Simulation summary

## face-centered cubic Ni
PBEsol results
elastic tensor component C12: 182.4 GPa
elastic tensor component C44: 148.5 GPa
largest atomic spin magnetic moment: 0.653 μ_B
Poisson's ratio (Hill): 0.295
polycrystalline longitudinal sound velocity: 6.276 km s⁻¹
S-wave velocity of the polycrystalline material: 3.382 km s⁻¹
measured: C12 150 GPa (fcc, single crystal, 300 K), C44 118.5 GPa (single crystal, 298 K, demagnetised), ordered moment 0.62 μB (for Ni, neutron scattering), Poisson's ratio 0.306 (isotropic, unmagnetised), longitudinal speed of sound 6040 m/s (298 K), transverse speed of sound 3 km/s (isotropic)

## Co (Fm-3m, No. 225)
LDA results
elastic tensor component C12: 223.0 GPa
elastic tensor component C44: 183.0 GPa
largest atomic spin magnetic moment: 1.558 μ_B
Poisson's ratio (Hill): 0.297
polycrystalline longitudinal sound velocity: 6.753 km s⁻¹
S-wave velocity of the polycrystalline material: 3.627 km s⁻¹
measured: C12 160 GPa (298 K), C44 92 GPa (298 K), Poisson's ratio 0.337 (β (fcc), 298 K); Co (P63/mmc): longitudinal speed of sound 5.73 km/s (298 K), transverse speed of sound 3000 m/s; Co (cubic close-packed (fcc), nanocrystalline, Fm-3m): ordered moment 1.8 μB (film, 21.6 nm, for Co, 300 K, SQUID magnetometry)

## Fe (Fm-3m, No. 225)
PBEsol results
elastic tensor component C12: 198.0 GPa
elastic tensor component C44: 262.4 GPa